Calculated properties

formula & symmetry & system & expt. & method & result \\
\hline
orthorhombic ZnGeAsP & I2$_{1}$2$_{1}$2$_{1}$, no. 24 & - & - & PBEsol & cell length a 5.517 Å; b 5.561 Å; cell parameter along the c axis 10.97 Å; crystallographic density D$_{x}$ 4.811 g cm⁻³; average nearest-neighbour interatomic distance 2.374 Å; mean interatomic distance between zinc and its 4 nearest neighbouring atoms 2.391 Å \\
monoclinic Sc$_{3}$Ga$_{2}$AlN$_{6}$ & Cm, no. 8 & carbon substitutional on nitrogen ($\mathrm{C_{N}}$) (site 4 of 6), 1 in 18 & - & PBE & cell length a 11.50 Å; b 3.405 Å; cell parameter along the c axis 7.785 Å; avg. dopant–NN distance (4 neighbors) 2.146 Å; volumetric strain based on volume per atom -1.003 % \\
monoclinic GeSi$_{2}$N$_{4}$ & Pm, no. 6 & aluminum substitutional on germanium ($\mathrm{Al_{Ge}}$) (site 1 of 2), 1 in 4 & - & PBEsol & cell length a 7.770 Å; b 2.963 Å; cell parameter along the c axis 7.773 Å; avg. dopant–NN distance (4 neighbors) 1.831 Å; volumetric strain based on volume per atom 0.311 % \\
orthorhombic ordered Sn$_{0.75}$Ge$_{0.25}$O$_{2}$ & Pmmm, no. 47 & - & - & PBEsol & cell length a 3.142 Å; b 6.608 Å; cell parameter along the c axis 6.673 Å \\
HgZnSeTe & R3m & - & - & PBEsol & cell length a 4.291 Å; cell parameter along the c axis 21.34 Å \\
tetragonal Fe & I4/mmm, no. 139 & copper at a substitutional site ($\mathrm{Cu_{Fe}}$), 1 in 32 & - & PBE & cell length a 2.426 Å; cell parameter along the c axis 3.685 Å; avg. dopant–NN distance (12 neighbors) 2.519 Å; volumetric strain based on volume per atom 0.642 % \\
W2Se3Te & P-3m1 & I substituting for Se (site 1 of 3), 1 in 18 & - & PBE+D3(BJ) & cell length a 3.339 Å; cell parameter along the c axis 26.24 Å; avg. dopant–NN distance (3 neighbors) 2.807 Å; volumetric strain based on volume per atom 1.032 % \\
orthorhombic Al$_{3}$As$_{2}$Sb & Imm2, no. 44 & germanium substitutional on antimony ($\mathrm{Ge_{Sb}}$), 1 in 5 & - & PBEsol & cell length a 4.045 Å; b 12.38 Å; cell parameter along the c axis 5.875 Å; avg. dopant–NN distance (4 neighbors) 2.479 Å; volumetric strain based on volume per atom -1.426 % \\
orthorhombic ordered Ta$_{0.5}$Nb$_{0.5}$P & Pmm2, no. 25 & sulfur substitutional on phosphorus ($\mathrm{S_{P}}$) (next to 2 Nb and 4 Ta), 12.5% S & - & PBEsol & cell length a 3.287 Å; b 3.299 Å; cell parameter along the c axis 5.696 Å; avg. dopant–NN distance (6 neighbors) 2.516 Å; volumetric strain based on volume per atom -0.436 % \\
wurtzite AlN & P6$_{3}$mc, no. 186 & oxygen substitutional on nitrogen ($\mathrm{O_{N}}$), 12.5% O & - & PBEsol & cell length a 3.121 Å; cell parameter along the c axis 5.048 Å; avg. dopant–NN distance (4 neighbors) 1.944 Å; volumetric strain based on volume per atom 1.765 % \\
tetragonal KMgP & P4/nmm, no. 129 & strontium substitutional on potassium ($\mathrm{Sr_{K}}$), 1 in 8 & - & PBEsol & cell length a 4.414 Å; cell parameter along the c axis 7.504 Å; avg. dopant–NN distance (13 neighbors) 3.505 Å; volumetric strain based on volume per atom -0.284 % \\
TaNbC2 & P-6m2 & - & - & LDA & cell length a 3.006 Å; cell parameter along the c axis 5.687 Å \\
cubic Y$_{6}$AlGaC$_{2}$ & Fm-3m, no. 225 & - & - & r2SCAN & cell length a 9.743 Å \\
CrAs & - & (010) film, about 7 Å thick & - & PBE & cell length a 5.669 Å; b 6.276 Å; average nearest-neighbour interatomic distance 2.469 Å; out-of-plane distance between the outermost atoms 5.845 Å \\
CaZrS3 & Pnma & P substituting for S (next to 2 Zr), 1 in 24 & - & PBEsol & cell length a 8.062 Å; b 3.710 Å; cell parameter along the c axis 13.93 Å; avg. dopant–NN distance (2 neighbors) 2.576 Å; volumetric strain based on volume per atom -0.467 % \\
LiC6 & Cmmm & O substituting for C, 1 in 24 & - & PBE & cell length a 4.290 Å; b 7.515 Å; cell parameter along the c axis 3.930 Å; avg. dopant–NN distance (3 neighbors) 1.594 Å; volumetric strain based on volume per atom 4.075 % \\
Nb3B2 & P4/mbm & P substituting for B, 1 in 12 & - & r2SCAN & cell length a 6.238 Å; cell parameter along the c axis 3.313 Å; mean distance between the dopant and the closest atom 2.052 Å; volumetric strain based on volume per atom 1.685 % \\
monoclinic Ge$_{3}$Sb$_{2}$Se$_{6}$ & Cm, no. 8 & cadmium substitutional on antimony ($\mathrm{Cd_{Sb}}$) (site 1 of 2), 1 in 6 & - & r2SCAN+rVV10 & cell length a 6.779 Å; b 3.915 Å; cell parameter along the c axis 20.62 Å; avg. dopant–NN distance (6 neighbors) 2.832 Å; volumetric strain based on volume per atom -0.743 % \\
orthorhombic Si$_{2}$P$_{2}$O & Cmc2$_{1}$, no. 36 & - & - & PBE & cell length a 10.11 Å; b 6.367 Å; cell parameter along the c axis 5.912 Å \\
scheelite-type YVO4 & I41/a & - & a = 5.032, c = 11.233 Å (powder, synchrotron X-ray diffraction); YVO4 (I41/amd): density 4.22 g/cm³ (298 K) & PBEsol & cell length a 5.009 Å; cell parameter along the c axis 11.13 Å; crystallographic density D$_{x}$ 4.850 g cm⁻³; average nearest-neighbour interatomic distance 1.828 Å; mean interatomic distance between yttrium and its 8 nearest neighbouring atoms 2.350 Å \\
rhombohedral FePd & R-3m, no. 166 & gold substitutional on palladium ($\mathrm{Au_{Pd}}$), 1 in 16 & - & PBE & cell length a 2.719 Å; cell parameter along the c axis 13.09 Å; avg. dopant–NN distance (12 neighbors) 2.723 Å; volumetric strain based on volume per atom 0.543 % \\
monoclinic ordered Hf$_{0.5}$Zr$_{0.5}$O$_{2}$ & Pc, no. 7 & fluorine substitutional on oxygen ($\mathrm{F_{O}}$) (site 4 of 4), 1 in 16 & - & PBEsol & cell length a 5.133 Å; b 5.175 Å; cell parameter along the c axis 5.304 Å; avg. dopant–NN distance (3 neighbors) 2.187 Å; volumetric strain based on volume per atom 0.692 % \\
cubic BaCl2 & Fm-3m & Y substituting for Ba, 1 in 8 & - & r2SCAN & cell length a 7.249 Å; avg. dopant–NN distance (8 neighbors) 2.983 Å; volumetric strain based on volume per atom -3.393 % \\
double perovskite Ba$_{2}$CaIrO$_{6}$ & - & potassium substitutional on barium ($\mathrm{K_{Ba}}$), 1 in 6 & - & LDA & cell length a 8.242 Å; avg. dopant–NN distance (12 neighbors) 2.950 Å; volumetric strain based on volume per atom -0.449 % \\